Calculations on Y3ScO6 (R3) ((10-10) in-plane biaxial strain of +1%) with LDA (remark: doubtful) yield a hole mass (harmonic mean over directions) of 2.241 m_e.

Calculations on a sheet of Bi2SeTe2 with CHGNet 0.3.0 (machine-learned potential) (remark: without LO-TO splitting) yield a highest zone-center phonon of 110 cm⁻¹.

Calculations on MoRuN2 (P3m1) (under 10 GPa pressure) with r²SCAN yield a lattice constant a of 2.861 Å, a lattice constant c of 11.11 Å, a density of 9.495 g/cm³ and a mean distance to the nearest neighbour of 2.067 Å.

Calculations on cubic perovskite CsCdF3 (Pm-3m) ((001) in-plane biaxial strain of +2%) with r²SCAN yield a lowest optical phonon at the zone centre (negative if imaginary) of 77.49 cm⁻¹.

Calculations on HfTi2VO8 (Pm) with r²SCAN (remark: doubtful) yield a calculated band gap of 0.79 eV.

With PBE+D3(BJ), we obtain for MoSSe (P-6m2) (at 2 GPa) a volume of 17.8 Å³ per atom.

With PBE, we obtain for TeO2 (P43212) (-1.6% biaxial strain in the (001) plane) an energy relative to the unstrained cell of 2.247 meV/atom and a mean in-plane stress, positive in tension of -1.201 GPa.

Calculations on HfTi2NbSi4 (Pmmm) ((001) in-plane biaxial strain of -1.2%) with r²SCAN yield a volume of 15.4 Å³ per atom.

Calculations on PdNiGe2 (Pmn2_1) ((010) in-plane biaxial strain of -2.4%) with PBE yield a lattice constant a of 3.468 Å, a lattice constant b of 5.807 Å, a lattice constant c of 5.946 Å, a density of 8.608 g/cm³, a mean distance to the nearest neighbour of 2.425 Å and a shortest distance from Ge to its first shell of neighbours of 2.418 Å.

With r²SCAN, we obtain for lambda-Fe2W a density of states within about 0.4 eV of the Fermi level of 0.825 states/eV per atom, a spin polarisation near the Fermi level of -6.69 % and a largest spin moment on one atom of 2.590 μB.

As measured, unstrained BaTiO3 (cubic, Pm-3m) has a density of 6.02 g/cm³. Calculations on cubic BaTiO3 (Pm-3m) ((001) in-plane biaxial strain of -0.8%) with PBE yield a density of 5.979 g/cm³, a mean distance to the nearest neighbour of 2.170 Å, a shortest distance from O to its first shell of neighbours of 1.999 Å, a longest distance from O to its first shell of neighbours of 2.027 Å and a strain normal to the (001) plane of 0.598 %.

Calculations on ordered In0.5Ga0.5P0.5As0.5 (Cm) ((001) in-plane biaxial strain of -3%) with PET-OMat-S (machine-learned potential) yield an energy relative to the unstrained cell of 15.36 meV/atom and a mean in-plane stress, positive in tension of -3.395 GPa.

With LDA, we obtain for ordered In0.5Sc0.5N (P3m1) (remark: doubtful) a hole mass (harmonic mean over directions) of 0.627 m_e.

With PBE, we obtain for a sheet of SnSSe (-1.5% in-plane uniaxial strain perpendicular to the shortest lattice vector) a mean distance to the nearest neighbour of 2.632 Å, a height between the outermost atoms of 3.085 Å, a shortest distance from S to its first shell of neighbours of 2.600 Å, a longest distance from S to its first shell of neighbours of 2.626 Å and a transverse strain in the plane of 0.399 %.

Calculations on ordered Ta0.5Nb0.5C (R-3m) (under 5 GPa pressure) with PBE yield a density of states within about 0.2 eV of the Fermi level of 0.337 states/eV per atom, a mean Fermi velocity of 7.507 10⁵ m/s and an enthalpy relative to the P-6m2 structure of -228.1 meV/atom.

In experiments on AlCu (η2, C2/m), the formation enthalpy is -39.9 kJ/mol. With PBE, we obtain for AlCu (R-3m) a formation energy of -0.12 eV per atom.

With LDA+SOC, we obtain for Be3Al (P-6m2) a density of states within about 0.2 eV of the Fermi level of 0.302 states/eV per atom and a mean Fermi velocity of 8.450 10⁵ m/s.

Experimentally, LuTaO4 (M'-type fergusonite, P2/a, P2/c) has a = 5.237, b = 5.424, c = 5.058 Å (ceramic, P2/a setting, powder XRD, on the paper's own axes). Experimentally, unstrained LuTaO4 (phase not stated) has a density of 9.75 g/cm³. Calculations on M'-LuTaO4 (P2/c) (+1.5% uniaxial strain along [010]) with r²SCAN yield a lattice constant a of 5.054 Å, a lattice constant b of 5.504 Å, a lattice constant c of 5.235 Å, a density of 9.623 g/cm³, a mean distance to the nearest neighbour of 1.971 Å and a shortest distance from Ta to its first shell of neighbours of 1.876 Å.

With PET-MAD-S 1.6 (machine-learned potential), we obtain for ordered Sr0.5Ca0.5F2 (Fd-3m) a volume of 14.9 Å³ per atom.

Calculations on ZrSn4S8Se2 (P3m1) ((0001) in-plane biaxial strain of +0.5%) with PBE+D3(BJ) yield a lattice constant a of 3.713 Å, a lattice constant c of 29.04 Å, a density of 4.695 g/cm³, a mean distance to the nearest neighbour of 2.605 Å, a shortest distance from Se to its first shell of neighbours of 2.691 Å and a longest distance from Se to its first shell of neighbours of 2.692 Å.

Measurements on unstrained MoTe2 (2H, P63/mmc) find a band gap of 1.0 eV. With HSE06@PBE, we obtain for 2H-MoTe2 (P6_3/mmc) ((0001) in-plane biaxial strain of +4.5%, no out-of-plane cell relaxation) a calculated band gap of 0.81 eV.

Calculations on rhombohedral KNbO3 (uniaxial [11-20] strain of +1%) with HSE06@PBE yield a calculated band gap of 4.12 eV.

With LDA, we obtain for ZrPtS4 (P2/m) (+1.5% uniaxial strain along [010]) (remark: doubtful: it includes the strain energy of another functional's geometry) an energy relative to the unstrained cell of 4.008 meV/atom.

With PBEsol, we obtain for wurtzite InN (P6_3mc) ((11-20) in-plane biaxial strain of +0.5%) a lowest optical phonon at the zone centre (negative if imaginary) of 82.99 cm⁻¹.